Simulation summary

Within r2SCAN-L, rhombohedral SrCaBr2 [R-3m] is found to have a volume of 39 A^3/atom.

orthorhombic CS2 [Cmce] (at 1.5 GPa) was studied in r2SCAN+D3(BJ), where its volume equals 22 A^3/atom.

Within MACE-MPA-0 (machine-learned potential), Pt10PbGe [P-1] is found to have a volume of 16 A^3/atom.

trigonal HfPt2S3Se3 [P3m1] was studied in optB86b-vdW, where its volume equals 21 A^3/atom.

hexagonal V2N was studied in r2SCAN, where its volume equals 10 A^3/atom.

Li2MgSnSe4 [I-4] was studied in PBEsol, where its volume equals 25 A^3/atom.

Within HSE06, cubic Mo3Co [Pm-3n] (remark: doubtful) is found to have a volume of 15 A^3/atom.

Within SOGGA11, wurtzite MgSe (-1.2% biaxial strain in the (10-10) plane) is found to have a volume of 27 A^3/atom.

In experiments on TiRuSi (Ima2), the volume is 14.16 Å³/atom (diffraction). TiRuSi [I4mm] was studied in PET-OMat-S (machine-learned potential), where its volume equals 14 A^3/atom.

Within MACE-MPA-0 (machine-learned potential), orthorhombic Rb2TaNbO6 [Imm2] is found to have a volume of 14 A^3/atom.

Sc3RuAg2 [P4/mmm] was studied in HSE06, where its volume equals 19 A^3/atom.

In experiments on unstrained Sr3Ti2O7 (I4/mmm), the volume is 12.92 Å³/atom (diffraction). n = 2 Ruddlesden–Popper Sr3Ti2O7 (+0.8% biaxial strain in the (001) plane) was studied in PBEsol, where its volume equals 13 A^3/atom.

orthorhombic ScAlB4 [Pmmm] was studied in PBEsol, where its volume equals 9 A^3/atom.

orthorhombic Sr2Bi2S7 [Imma] was studied in PBEsol, where its volume equals 26 A^3/atom.

Fe3Cu3Sb2As [P-6] was studied in r2SCAN (remark: not the ground state), where its volume equals 16 A^3/atom.

Within OFR2, Y3O4I [P4/mmm] is found to have a volume of 18 A^3/atom.

monoclinic ZrIr2Co [C2/m] was studied in r2SCAN, where its volume equals 15 A^3/atom.

triclinic InB3AsPSb2 [P1] was studied in PET-OMat-S (machine-learned potential), where its volume equals 19 A^3/atom.

trigonal Sc2AgGa3 [P3m1] was studied in r2SCAN, where its volume equals 18 A^3/atom.

tetragonal ZnCdSn2Sb4 [I-4] was studied in PET-OMat-S (machine-learned potential), where its volume equals 35 A^3/atom.

Within PBEsol, Pb2HfTiO6 [Imm2] (at 4 GPa) is found to have a volume of 14 A^3/atom.

Within HISS+SOC, tetragonal K4TeSe [P4/mmm] is found to have a volume of 42 A^3/atom.

Within PBEsol, orthorhombic SnGeSi2O8 [Cmm2] is found to have a volume of 9 A^3/atom.

Within HSE06, rhombohedral Cd3Mg2S4Se [R3m] is found to have a volume of 25 A^3/atom.

Within r2SCAN, GeCu2O4 [C2/c] (+2.4% uniaxial strain along [100]) is found to have a volume of 11 A^3/atom.

monoclinic RbKCd2As2 [C2/m] was studied in optB88-vdW, where its volume equals 31 A^3/atom.

trigonal Pd9InSn2 [P-3m1] was studied in HSE06, where its volume equals 16 A^3/atom.

Experimentally, Sr2PbO4 (Pbam) has a volume of 15.47 Å³/atom (diffraction). orthorhombic Sr2PbO4 [Pbam] was studied in r2SCAN+rVV10, where its volume equals 15 A^3/atom.

trigonal SrZnBiH [P3m1] was studied in LDA+U, where its volume equals 21 A^3/atom.

When Ba2ZnO3 (C2/c) is measured, the volume is 17.36 Å³/atom (diffraction). Within rigid-ion Morse (force field), Ba2ZnO3 [Cmc21] (remark: doubtful) is found to have a volume of 19 A^3/atom.

As measured, CdS (F-43m) has a volume of 24.81 Å³/atom (diffraction). tetragonal CdS [I4/m] was studied in PET-OMat-S (machine-learned potential), where its volume equals 31 A^3/atom.

Within MACE-MPA-0 (machine-learned potential), ZrTiV2O8 [P1] is found to have a volume of 11 A^3/atom.